DFT results

With DFT-HSE06, we obtain for AuYS2 (P3m1) a calculated smallest direct gap of 0.840 eV. Calculations on VMnNi6 (Pmm2) (+3% shear strain between [010] and [100]) with SevenNet-0 (machine-learned potential) yield an energy relative to the unstrained cell of 1.903 meV/atom and a shear stress of 1.819 GPa. With HSE06@PBE, we obtain for HfO2 (P42/nmc) (+3% biaxial strain in the (110) plane) a calculated band gap of 6.4 eV. As measured, unstrained HfO2 (phase not stated) has a band gap of 5.8 eV (approximate value). Calculations on WC-type VN (P-6m2) (at 9 GPa) with GFN1-xTB (tight binding) yield a volume of 7 Å³/atom. Experiment gives VN (Fm-3m) at ambient pressure a volume of 8.77 Å³/atom (diffraction). With PBEsol0, we obtain for FeLi2O3 (Cmc21) (under biaxial strain of -2% in the (100) plane) (remark: doubtful: the cells may differ in a second way, such as a distortion that only some of them made, so their differences needn't come from the stated change) a calculated smallest direct gap of 2.659 eV and a largest spin moment on one atom of 3.298 μB. Calculations on a two-dimensional structure of ReVS4 with AM05 yield an electron affinity of 4.4 eV. With PBEsol+D3(BJ), we obtain for ordered Al0.75Ga0.25As (P-43m) (+4.5% biaxial (111) strain at constant perpendicular cell length) an electron effective mass of 0.04 m_e. With DFT (LDA), we obtain for NaCl-type yttrium monosulfide a volume of 20 Å³/atom. Measurements on it find a volume of 20.65 Å³/atom (diffraction). With DFT-PBEsol, we obtain for a two-dimensional structure of SnZrS4 (uniaxial ΔL/L_0 = +2% along the in-plane direction orthogonal to a shortest lattice vector) (remark: without LO-TO splitting) a highest zone-center phonon of 345 cm-1. With PET-OMat-S (machine-learned potential), we obtain for AlCuTi (I4mm) a volume of 15 Å³/atom. Calculations on Fe9BaAs2P3 (P63/mmc) with DFT-PBE yield a lattice constant a of 6.818 Å and a lattice constant c of 10.40 Å. With DFT-PBE, we obtain for Sn3GeSi2N8 (Imm2) a calculated smallest direct gap of 0.888 eV. With DFT-PBEsol, we obtain for Ti3Si (P42/n) a calculated band gap of 0.0 eV. With SevenNet-l3i5 (machine-learned potential), we obtain for Hf3Fe6Sn2C (P-3m1) a volume of 15 Å³/atom. Calculations on Sn2La (Cmmm) with PBE+D3(BJ) yield a formation energy of -0.7 eV/atom. With LAK, we obtain for Sn3S2Se4 (P3m1) (-0.75% strain applied along the [1-100] axis) a calculated smallest direct gap of 1.547 eV. Calculations on ZrHfAl4C5 (R3m) with DFT-PBE (remark: without LO-TO splitting) yield a highest zone-center phonon of 774 cm-1. With DFT-PBEsol, we obtain for NbTi2Hf2N5 (Cm) (-1% strain applied along the [001] axis) a volume of 10 Å³/atom. Calculations on CoLuSi (Pnma) with DFT-PBE yield a calculated gap between filled and empty bands at the mesh's k-points, which can be wider than the band gap (0 if under 0.1 eV) of 0.00 eV. With PBE+U, we obtain for HgMn6Li2O12 (P-3) a volume of 10 Å³/atom. With DFT-PBE, we obtain for Sn2ScKO6 (Amm2) an electron effective mass of 0.22 m_e. With DFT-PBE, we obtain for In4N3As (Amm2) a volume of 19 Å³/atom. With PBE+U, we obtain for CrTl2KO3 (Pnma) a formation energy of -1.3 eV/atom. Calculations on TiCo (Pm-3m) (-4.5% biaxial strain in the (001) plane, other dimensions held) with MEAM (force field) (remark: not the ground state; without LO-TO splitting) yield a highest zone-center phonon of 322 cm-1.